rhombohedral cobalt metastannate (CoSnO$_{3}$) [R$\bar{3}$, rhombohedral] by PBEsol → volume 11.2 Å³/atom
M'-type dysprosium orthotantalate by MACE-MPA-0 (machine-learned potential) (remark: not the ground state) → volume 12.6 Å³/atom; vs experimental value: volume 12.36 Å³/atom (diffraction)
orthorhombic Ag$_{2}$CuSn [Pmmn, orthorhombic] by PET-MAD-S 1.6 (machine-learned potential) → volume 17.3 Å³/atom
HfGeO4 [I41/a] by PBE → volume 10.6 Å³/atom; vs experimental value: volume 10.34 Å³/atom (diffraction)
hexagonal MoPI [P6$_{3}$mc, hexagonal] by rev-vdW-DF2 → volume 20.7 Å³/atom
L12 Pd$_{3}$Pt by EAM (force field) → volume 14.6 Å³/atom
Ni6Al7In2 [R3] by PBE → volume 14.8 Å³/atom
Cd4SeS3 [Pm-3m] by PBE → volume 21.5 Å³/atom
monoclinic CoNiAl$_{2}$ [P2$_{1}$, monoclinic] by MEAM (force field) → volume 12.5 Å³/atom
monoclinic Mo$_{2}$CoS$_{4}$ [C2/m, monoclinic] by PBEsol → volume 14.6 Å³/atom; vs experimental value: volume 15.82 Å³/atom (diffraction)
tetragonal Hf$_{2}$GeSiO$_{8}$ [I$\bar{4}$m2, tetragonal] by PBE → volume 11.4 Å³/atom
tetragonal strontium titanium trioxide [I4/mcm, tetragonal] by PBEsol → volume 11.8 Å³/atom; vs experimental value: volume 11.84 Å³/atom (diffraction)